DFT results

Within vdW-DF-cx, a (110)-oriented NaCl-type sodium iodide surface (4.5 Å thick film) is found to have an electron affinity of 2.53 eV. Experiment gives NaI (Fm-3m) an electron affinity of 1.5 eV.

Within HSE06, a (001)-oriented orthorhombic perovskite barium zirconium sulfide surface (10.5 Å thick film) (remark: doubtful: a label or description may not fit the structure that was computed) is found to have an electron affinity of 4.50 eV.

Within HSE06@PBE, a (10-10)-oriented In5GaP6 surface (space group No. 157) (12.5 Å thick film) is found to have an electron affinity of 3.80 eV.

Within PBEsol, a free-standing 2D crystal of Sn2GeSSe5 (remark: doubtful) is found to have an electron affinity of 5.49 eV.

a (010)-oriented FeAsCl surface (space group No. 31) (22.9 Å thick film) was studied in PBEsol (remark: doubtful), where its electron affinity equals 4.72 eV.

a (100)-oriented Sr2ZrTiO6 surface (space group No. 87) (8.4 Å thick film) was studied in PBE, where its electron affinity equals 3.17 eV.

Within HSE06@PBE, the (110) facet of MgTa2O6 (magnesium tantalate) (space group No. 31) (8.9 Å thick film) is found to have an electron affinity of 4.57 eV.

The (100) surface of ZrSe2 (space group Pca21) (6.7 Å film) was studied in rSCAN, where its electron affinity equals 3.34 eV. As measured, ZrSe2 (P-3m1) has an electron affinity of 5.02 eV ((001) face, photoemission threshold minus known band gap).